First-principles data

formula	space group	case	method	remark	result	observed
B19 MoIr	#51	+1% uniaxial strain along [010]	r2SCAN	-	cell parameter a 4.427 Å; lattice parameter b 2.789 Å; cell length c 4.819 Å; crystal density 16.08 g cm⁻³; average nearest-neighbour interatomic distance 2.718 Å; minimum first-shell distance around Mo 2.718 Å	MoIr (Pmma): a = 4.429, b = 2.752, c = 4.804 Å (polycrystal, X-ray powder diffraction, on the paper's own axes)
CuCNO	#160	-	MACE-MPA-0 (machine-learned potential)	-	formation energy per atom -0.18 eV/atom	-
InGaN2	#115	+1% uniaxial strain along [110]	PBE	-	strain energy -0.220 meV per atom; uniaxial tensile stress (negative in compression) 1.153 GPa	-
Sc3Ta3Cd2	P-4m2	-1% biaxial strain in the (100) plane	PET-OMat-S (machine-learned potential)	-	V/N 20.1 Å³/atom	-
Hf3BC2	#139	-	PBE	without LO-TO splitting	ω_max(Γ) 598 cm-1	-
HfSn3S3Se5	#6	-0.75% biaxial strain in the (001) plane	PBE+D3(BJ)	-	longest Se bond length in the first coordination shell 2.750 Å; strain perpendicular to the (001) plane 0.594 %	-
ZrRuSiN	#160	-	WC	-	calculated band gap Eg 0.00 eV	-
Fe2CoNi	Pmmm	+1% biaxial strain in the (001) plane	PET-OMat-S (machine-learned potential)	-	V/N 11.1 Å³/atom	-
NbMo2CrN4	#10	-	MACE-MPA-0 (machine-learned potential)	without LO-TO splitting	ω_max(Γ) 618 cm-1	-
BaSrRu2O6	Imm2	-2% biaxial strain in the (001) plane	SevenNet-l3i5 (machine-learned potential)	-	strain energy 8.009 meV per atom; ⟨σ∥⟩ (tension positive) -4.894 GPa	-
cadmium zirconate	#161	+3% uniaxial strain along [1-100]	HSE06@PBE	-	calculated band gap Eg 4.04 eV	-
mercury indium selenide	#39	-	PBEsol	-	formation energy per atom -0.42 eV/atom	-
MgZn3O4	#156	-	AM05	-	hole conductivity effective mass (directional harmonic mean) 0.801 m₀	-
Ba3Ti2SnO9	Cm	-	HSEsol	-	calculated band gap Eg 3.99 eV	-
Si2CN4	#41	-2.4% biaxial strain in the (001) plane	PBEsol	-	longest Si bond length in the first coordination shell 1.725 Å; strain perpendicular to the (001) plane 0.297 %	-
gallium vanadate	#65	-	PBE	-	hole conductivity effective mass (directional harmonic mean) 1.903 m₀	-
AlB2N3	#36	-1.6% biaxial strain in the (010) plane	r2SCAN	-	cell parameter a 2.680 Å; lattice parameter b 14.72 Å; cell length c 4.293 Å; crystal density 3.554 g cm⁻³; average nearest-neighbour interatomic distance 1.608 Å; minimum first-shell distance around B 1.563 Å	-
LaAl2C	#180	-	MACE-MPA-0 (machine-learned potential)	-	Voigt–Reuss–Hill shear modulus 14.02 GPa; Young's modulus (Voigt–Reuss–Hill average) 39.96 GPa; C11 118.2 GPa; C12 108.3 GPa; C13 54.21 GPa; C33 136.1 GPa	-
Ga3AlAs4	#6	-	PET-OMAD-S (machine-learned potential)	-	V/N 22.8 Å³/atom	-
BiTeCl	-	sheet, +1.6% uniaxial strain along a shortest lattice vector	SCAN	doubtful	valence band maximum below the vacuum level 6.09 eV	-
PdNiSi	#189	-	PET-OMat-S (machine-learned potential)	-	formation energy per atom -0.62 eV/atom	-
sinoite (disilicon dinitride oxide)	-	-1% biaxial strain in the (010) plane	PET-OMat-S (machine-learned potential)	without LO-TO splitting	ω_max(Γ) 1064 cm-1	-
Ga2AlB3N6	R3	at 3 GPa	r2SCAN+rVV10	-	calculated band gap Eg 2.10 eV	-
TiPdGe	P4/nmm	-	PBEsol	-	formation energy per atom -0.48 eV/atom	-